Computed values

When Ca5Co2Cd (I4/mcm) is calculated with GGA-PBE, the ΔE_f is 0.00 eV/atom.
When monoclinic Cs3Bi2 (C2/c, no. 15) is calculated with GGA-PBEsol, the a-axis lattice constant is 9.912 angstrom, the lattice parameter b is 10.35 angstrom, the unit-cell edge length c is 10.01 angstrom, the crystallographic density D_x is 5.467 g/cm^3, the average nearest-neighbor distance ⟨d_NN⟩ is 3.500 angstrom and the lattice parameter β (conventional cell) is 104.8 deg. Experiment gives it a = 10.078, b = 10.321, c = 10.145 Å (on the paper's own axes).
When a two-dimensional crystal of SnMgO2 (-2% biaxial strain in its plane) is calculated with DFT-LDA (remark: doubtful: it relaxed to a cell whose proportions differ from the given one's by over 8%), the effective mass of electrons is 0.60 m_0.
We ran PET-OMat-S (machine-learned potential) on CoAgAl2 (P4/mmm) (-3% biaxial strain in the (001) plane, other dimensions held) (remark: without LO-TO splitting) and found that its highest-frequency Γ mode without LO–TO splitting is 337 cm⁻¹.
We ran mBJ on tetragonal CaSrHf2O6 (P4/mmm, no. 123) (at 10 GPa) and found that its calculated band gap E_g is 5.25 eV.
We ran GGA-PBEsol on orthorhombic Fe7Pt8Mn (Cmmm, no. 65) and found that its V/N is 13.5 Å³ per atom.
We ran GGA-PBE on Na2AlInSi4O12 (C2) (-1.2% biaxial strain in the (001) plane) and found that its calculated band gap E_g is 4.30 eV.
When WO3 (Pm-3m) is calculated with AM05, the calculated band gap E_g is 0.56 eV. In the lab, WO3 (P21/c) shows a band gap of 2.75 eV (crystalline).
We ran MS2 on VO2 (Imma) and found that its net magnetization is 0.33 μB per atom.
When bcc V (at 1.5 GPa) is calculated with r²SCAN, the V/N is 13.2 Å³ per atom. As measured, V (Im-3m) at ambient pressure has a volume of 13.83 Å³/atom (diffraction).
We ran GGA-PBEsol on rhombohedral HfZrN2 (R-3m, no. 166) (-0.75% biaxial strain in the (0001) plane) and found that its ε_⊥ (normal to the (0001) plane) is 0.645 %.
We ran r²SCAN on trigonal Li5In4 (P-3m1, no. 164) (+1.6% uniaxial strain along [11-20]) and found that its average Poisson strain is -0.300 %.
We ran GGA-PBEsol on trigonal GeSiO4 (P321, no. 150) (at 3 GPa) and found that its hole effective mass m_h* harmonically averaged over directions is 2.079 m_0.
When orthorhombic WMoSe4 (Pmmn, no. 59) (+0.5% biaxial strain in the (010) plane) is calculated with PBE+D3(BJ), the hole effective mass m_h* harmonically averaged over directions is 0.860 m_0, the strain energy per atom is 0.620 meV per atom and the average in-plane stress (σ_xx + σ_yy)/2 (tensile > 0) is 1.110 GPa.
When SnGeSeS3 (P1) is calculated with GGA-PBEsol, the longest Sn–X distance (X = first-shell neighbor) is 2.540 angstrom.
We ran GGA-PBE on Fe5Co2PdNi2 (P4/mmm) and found that its V/N is 12.1 Å³ per atom.
We ran GGA-PBEsol on orthorhombic Pb2SbVO6 (Amm2, no. 38) (remark: doubtful) and found that its maximum local spin moment is 1.364 μB.
We ran GGA-PBE on trigonal Sn2SeTe3 (P3m1, no. 156) (remark: doubtful) and found that its density of electronic states g(E) within roughly 0.4 eV on either side of the Fermi level is 0.569 states/eV per atom.
When RbClF2 (R-3m) is calculated with GGA-PBEsol, the hole effective mass m_h* harmonically averaged over directions is 2.688 m_0.
When MgCd2ZnO4 (P3m1) is calculated with GGA-PBEsol, the ΔE_f is -1.51 eV/atom.
When hexagonal ZnSe (+1.5% biaxial strain in the (0001) plane) is calculated with GGA-PBEsol, the a-axis lattice constant is 4.039 angstrom, the unit-cell edge length c is 6.481 angstrom, the crystallographic density D_x is 5.236 g/cm^3, the average nearest-neighbor distance ⟨d_NN⟩ is 2.451 angstrom, the shortest bond length from Zn to its first coordination sphere is 2.451 angstrom and the longest Zn–X distance (X = first-shell neighbor) is 2.462 angstrom. Experiment gives unstrained ZnSe (wurtzite, P63mc) a = 3.996 Å (298 K) and a density of 5.26 g/cm³ (300 K).
When tetragonal RuCuAg (I4mm, no. 107) (+0.5% biaxial strain in the (110) plane) is calculated with GGA-PBEsol, the a-axis lattice constant is 2.619 angstrom, the unit-cell edge length c is 12.11 angstrom, the crystallographic density D_x is 10.89 g/cm^3, the average nearest-neighbor distance ⟨d_NN⟩ is 2.611 angstrom, the shortest bond length from Ag to its first coordination sphere is 2.619 angstrom and the longest Ag–X distance (X = first-shell neighbor) is 2.874 angstrom.
We ran SCAN on θ-Al2Cu (I4/mcm, no. 140) and found that its density of electronic states g(E) within roughly 0.4 eV on either side of the Fermi level is 0.328 states/eV per atom.
We ran GGA-PBEsol on orthorhombic NaZnHCl2 (Pmmm, no. 47) (at 20 GPa) and found that its hole effective mass m_h* harmonically averaged over directions is 0.874 m_0.